Calculated properties

GaMn (P2$_1$3) by r2SCAN meta-GGA (remark: doubtful: it includes the strain energy of another functional's geometry) => formation energy per atom -0.07 eV atom⁻¹
AlBaGeH (P3m1), -1.5% [0001] uniaxial strain by DFT-LDA => energy relative to the unstrained structure 0.806 meV atom⁻¹, stress along the uniaxial loading direction (positive for tension) -0.849 GPa
AgCoTe$_4$ (P2/m), +0.75% (001) biaxial strain by rev-vdW-DF2 => lattice parameter along the a axis 5.244 angstrom, b-axis length 3.953 angstrom, cell length c 7.265 angstrom, density 7.474 g/cc, average distance from each atom to its closest neighbor 2.602 angstrom, min. Co–1NN distance 2.543 angstrom
K6BiSbO8 (P2) by MACE-MPA-0 (machine-learned potential) (remark: without LO-TO splitting) => ω$_{max}$(Γ) 567 cm-1
HfW2N3 (P-3m1), at 8 GPa by DFT (PBE) => lattice parameter along the a axis 3.058 angstrom, cell length c 7.767 angstrom, density 15.53 g/cc, average distance from each atom to its closest neighbor 2.167 angstrom, min. W–1NN distance 2.144 angstrom, d$_{max}$ from W to its first coordination shell 2.239 angstrom
CuAu-ordered In$_{0.5}$Ga$_{0.5}$Sb, -1% [110] uniaxial strain by DFT (PBEsol) => cell volume per atom 31.5 Å3/atom
CdPTe$_3$ (C2/m) by PBE+D3(BJ) => cell volume per atom 29.9 Å3/atom
rutile GeO$_2$ by HSE06@PBE => calculated electronic band gap 3.17 eV; vs measured: band gap 4.68 eV (rutile)
Ni$_3$B (Pnma), at p = 6 GPa by r2SCAN meta-GGA => cell volume per atom 9.0 Å3/atom; vs measured: Ni3B (Pnma) at ambient pressure: volume 9.48 Å³/atom (293 K, diffraction)
Ga$_5$BN$_4$As$_2$ (P3m1) by HSE06 hybrid DFT => calculated electronic band gap 0.00 eV
Mn3Fe3GaGe (P4mm), +2.25% biaxial strain in the (001) plane by DFT (PBEsol) => net spin moment 1.52 μB/atom
VPt3 (Pm-3m) by r2SCAN meta-GGA => formation energy per atom -0.52 eV atom⁻¹; vs measured: VPt3 (I4/mmm): formation enthalpy -110 kJ/mol (direct synthesis calorimetry at 1473 K)
ordered HgSe$_{0.5}$Te$_{0.5}$ (R-3m) by DFT (PBE) => electronic density of states near the Fermi level (within about 0.2 eV) 0.604 states/eV per atom, ⟨v$_F$⟩ 6.068 10⁵ m/s
GaAlO3 (R3c) by HSE06@PBE => calculated electronic band gap 5.31 eV; vs measured: GaAlO3 (alloy, R-3c): band gap 6.45 eV (film, XPS energy-loss onset)
BiCuH$_4$ (Cmmm), at p = 4 GPa by DFT (PBE) => calculated electronic band gap 0.00 eV
ZnFeSe2 (P-4m2), +1% uniaxial strain along [001] by rev-vdW-DF2 => highest spin magnetic moment among all atomic sites 2.833 Bohr magnetons, energy relative to the unstrained structure 0.119 meV atom⁻¹, stress along the uniaxial loading direction (positive for tension) 0.216 GPa
ordered PbSe$_{0.875}$Te$_{0.125}$ (C2/m), +1% (100) biaxial strain by MACE-MPA-0 (machine-learned potential) => cell volume per atom 31.2 Å3/atom
BiSb (R3m) by rVV10 (remark: doubtful: the gap is so narrow that the bands may be crossed or inverted) => calculated E$_g$ (direct) 0.337 eV
NiO (R-3m), -2% [11-20] uniaxial strain by DFT (PBEsol) => cell volume per atom 8.7 Å3/atom; vs measured: unstrained NiO (Fm-3m): volume 9.11 Å³/atom (diffraction)
pyrite-type TiO2 (Pa-3) by GFN1-xTB (tight binding) => v$_L$ (polycrystal) 6.877 km s⁻¹, transverse wave speed c$_T$ in a polycrystalline solid 3.551 km s⁻¹, Debye temperature Θ$_D$ from the average sound velocity 578.7 K; vs measured: TiO2 (phase not stated): Debye temperature 760 K (calorimetric, low-temperature limit); TiO2 (rutile, P42/mnm): longitudinal speed of sound 9.21 km/s, transverse speed of sound 5.14 km/s (polycrystal)
NaCl-type SrO, at p = 2 GPa by HSE06@PBE => calculated E$_g$ (direct) 5.093 eV; vs measured: SrO (NaCl structure, Fm-3m) at ambient pressure: smallest direct gap 5.79 eV (2 K, at X)
Hg2SSe (P-4m2), +0.5% uniaxial strain along [001] by PET-MAD-S 1.6 (machine-learned potential) => cell volume per atom 27.9 Å3/atom
ordered CdSe$_{0.75}$S$_{0.25}$ (P-43m) by DFT-LDA => calculated electronic band gap 0.38 eV
AlBiSc$_2$O$_6$ (R3) by HSE06 hybrid DFT => calculated E$_g$ (direct) 4.145 eV